Calculated properties

| formula | symmetry | case | experiment | theory | average volume per atom [Å³ per atom] |
|---|---|---|---|---|---|
| TiGeSi₂O₈ | P3m1 | - | - | DFT (PBEsol) | 19.6 |
| GaSbSeTe₂ | R3m | - | - | PBE+D3(BJ) | 27.0 |
| rutile-type zirconium oxide | P4₂/mnm | (100)-plane biaxial strain: +1.2% | unstrained ZrO2 (P21/c): volume 11.74 Å³/atom (diffraction) | DFT (r2SCAN) | 13.0 |
| ruthenium cobalt silicide (RuCoSi₄) | R3̄m | external pressure of 20 GPa | - | DFT (PBEsol) | 12.5 |
| ordered Ta₀.₃₇₅Nb₀.₆₂₅C | P3m1 | - | - | DFT (r2SCAN) | 11.6 |
| lead mercury tin telluride (Pb₄HgSnTe₆) | P3̄m1 | - | - | SevenNet-l3i5 (machine-learned potential) | 34.0 |
| BiIn2SbTe6 | R3m | - | - | SevenNet-0+D3(BJ) (machine-learned potential) | 31.2 |
| HfSnS₂Se₂ | Cm | (001)-plane biaxial strain: +0.8% | - | MACE-MPA-0 (machine-learned potential) | 26.1 |
| barium calcium titanium oxide (BaCaTi₂O₆) | Fm3̄m | (110)-plane biaxial strain: +3% | - | PET-OMAD-S (machine-learned potential) | 12.5 |
| HgZnSe2 | P3m1 | at 1 GPa | - | Stillinger-Weber (force field) | 24.9 |
| In3Al2BN6 | Cm | - | - | DFT (PBEsol) | 12.0 |
| barium lead zirconium oxide (BaPbZr₂O₆) | Amm2 | (001)-plane biaxial strain: +2.4% | - | DFT (PBEsol) | 15.0 |